First-principles data

## AlB4N3P2 (space group Imm2, no. 44)
HSE06 hybrid DFT results
calculated widest DOS gap near the Fermi level EF: 1.761 eV
calculated energy separation between the highest filled and lowest empty states: 1.761 eV

## Cd2MgO6Sn3 (space group P1, no. 1), substitutional nitrogen impurity at the oxygen site (NO) (next to 2 Cd and 2 Sn), site fraction 1/12
TPSSh results
remark: doubtful: the moment doesn't fit the electron count, so bands are partly filled on this k-mesh
calculated widest DOS gap near the Fermi level EF: 1.432 eV
calculated energy separation between the highest filled and lowest empty states: 0.000 eV
total spin moment ms of the cell: 0.750 Bohr magnetons
maximum atom-resolved spin moment: 0.247 Bohr magnetons

## ZnGeSn2O6 (space group R3)
HSE06 hybrid DFT results
calculated widest DOS gap near the Fermi level EF: 2.082 eV
calculated energy separation between the highest filled and lowest empty states: 2.082 eV

## AgF6Ru (space group P-31c, no. 163), substitutional cobalt impurity at the ruthenium site (CoRu), site fraction 1/6
HSE06 hybrid DFT results
calculated widest DOS gap near the Fermi level EF: 1.131 eV
calculated energy separation between the highest filled and lowest empty states: 0.210 eV
total spin moment ms of the cell: 17 Bohr magnetons
maximum atom-resolved spin moment: 1.911 Bohr magnetons

## BeSe2Zn (space group Cm, no. 8), neutral selenium self-interstitial (Se_i), calculated in a cell of 32 atoms
HSE06 hybrid DFT results
calculated widest DOS gap near the Fermi level EF: 3.017 eV
calculated energy separation between the highest filled and lowest empty states: 3.017 eV

## ordered Hf0.5Zr0.5SnS4 (space group C2/m, no. 12)
r2SCAN+D3(BJ) results
calculated widest DOS gap near the Fermi level EF: 0.695 eV
calculated energy separation between the highest filled and lowest empty states: 0.695 eV

## Mg2Pb3S4Se (space group C2/m)
LC-ωPBE+SOC results
calculated widest DOS gap near the Fermi level EF: 4.073 eV
calculated energy separation between the highest filled and lowest empty states: 4.073 eV

## ordered In0.375Ga0.625Te0.125Se0.875 (space group P3m1, no. 156)
HSE06+D3(BJ) results
remark: doubtful
calculated widest DOS gap near the Fermi level EF: 0.474 eV

## O8W2Zr (space group Pmn21, no. 31)
optB88-vdW results
calculated widest DOS gap near the Fermi level EF: 3.447 eV
calculated energy separation between the highest filled and lowest empty states: 3.447 eV
measured: O8W2Zr (P213): band gap 4.0 eV

## BiMg2O6Rh (space group R3, no. 146)
B1WC results
calculated widest DOS gap near the Fermi level EF: 1.153 eV
calculated energy separation between the highest filled and lowest empty states: 0.938 eV

## In4Al3P5Sb2 (space group Cm)
HSE06 hybrid DFT results
calculated widest DOS gap near the Fermi level EF: 1.200 eV
calculated energy separation between the highest filled and lowest empty states: 1.200 eV

## 3R beta-CCuNS, substitutional tin impurity at the copper site (SnCu), site fraction 1/8
HSE06 hybrid DFT results
calculated widest DOS gap near the Fermi level EF: 2.102 eV
calculated energy separation between the highest filled and lowest empty states: 0.000 eV
total spin moment ms of the cell: 1 Bohr magnetons
measured: undoped CCuNS (beta, hexagonal (rhombohedral), R3m): band gap 3.6 eV (powder, UV-visible absorption)

## CsKSnZn (space group P21/m, no. 11)
r2SCAN+D3(BJ) results
calculated widest DOS gap near the Fermi level EF: 0.209 eV
calculated energy separation between the highest filled and lowest empty states: 0.209 eV

## ordered PbS0.375Se0.125Te0.5 (space group R-3m, no. 166), substitutional cadmium impurity at the lead site (CdPb) (next to 2 S, 1 Se and 3 Te), site fraction 1/16
HLE17 results
calculated widest DOS gap near the Fermi level EF: 1.325 eV
calculated energy separation between the highest filled and lowest empty states: 1.325 eV

## pyrite-type MgO2, substitutional antimony impurity at the magnesium site (SbMg), site fraction 1/16
DFT-LDA results
calculated widest DOS gap near the Fermi level EF: 1.371 eV
calculated energy separation between the highest filled and lowest empty states: 0.000 eV
measured: MgO2 (Pa-3): optical gap 4.41 eV (nanostructure, UV-Vis absorption)

## AgGaSeTe (space group I212121), Cu substituting for Ag, 25% Cu
TASK results
calculated widest DOS gap near the Fermi level EF: 1.149 eV
calculated energy separation between the highest filled and lowest empty states: 1.149 eV